Calculated properties

compound	space group	system	method	result	experiment
platinum sulfide (PtS)	P42/mmc, no. 131	-	HSE06	calculated band gap 1.66 eV	optical gap = 0.8 eV (298 K)
SiC	P3m1	+0.75% biaxial strain in the (0001) plane	GFN1-xTB (tight binding)	volume 11.7 Å³/atom	unstrained SiC (R3m): volume = 10.35 Å³/atom (diffraction)
bcc Na	-	under an applied pressure of 2 GPa	PET-OMAD-S (machine-learned potential)	volume 30.3 Å³/atom	Na (Im-3m) at ambient pressure: volume = 37.71 Å³/atom (5 K, diffraction)
half-Heusler PtTiGe	F-43m, no. 216	-	PBEsol	shear modulus (Hill average) 64.11 GPa; Young's modulus (Hill average) 170.6 GPa; elastic constant C11 223.8 GPa; elastic constant C12 139.8 GPa; elastic constant C44 85.14 GPa	-
fluorite CdF2	-	-1% uniaxial deformation along [001]	HSE06@PBE	calculated band gap 5.15 eV	unstrained CdF2 (Fm-3m): band gap = 8.0 eV (approximate)
WNb	Pm-3m	-	optB88-vdW	density of states within about 0.2 eV of the Fermi level 0.560 states/eV per atom; Drude plasma energy (mean over directions) 8.438 eV; resistivity times mean free path, ρλ (mean over directions) 6.523 10⁻¹⁶ Ω m²	-
YAu2	I4/mmm	-	PBEsol	elastic Debye temperature 220.4 K	-
ZnCaC2O6	R-3, no. 148	-	PBEsol	bulk modulus 103 GPa	-